| crystal | space group | case | method | remark | top optical phonon [cm⁻¹] | experiment |
|---|---|---|---|---|---|---|
| CNbW | P4/nmm | - | GGA-PBEsol | without LO-TO splitting | 713 | - |
| zinc-blende Si$_{0.5}$Ge$_{0.5}$ | - | - | LDA | without LO-TO splitting | 418 | Si0.5Ge0.5 (diamond-type random alloy, Fd-3m): highest zone-centre phonon 490 cm⁻¹ (film, 300 K, Raman scattering) |
| PtRuTa$_{2}$ | I4/mmm | - | PET-OMAD-S (machine-learned potential) | without LO-TO splitting | 202 | - |
| AlB2-type B$_{2}$Zr | - | (11$\bar{2}$0) in-plane biaxial strain of -2.4% | r²SCAN | without LO-TO splitting | 846 | - |
| S$_{2}$TlY | R$\bar{3}$m | - | GGA-PBEsol | without LO-TO splitting | 266 | - |
| NbW$_{3}$ | P4/mmm | - | r²SCAN | without LO-TO splitting | 263 | - |
| alpha-Hf | - | - | LDA | without LO-TO splitting | 112 | - |
| Ge$_{4}$Sr | I4/mmm | - | r²SCAN | without LO-TO splitting | 193 | - |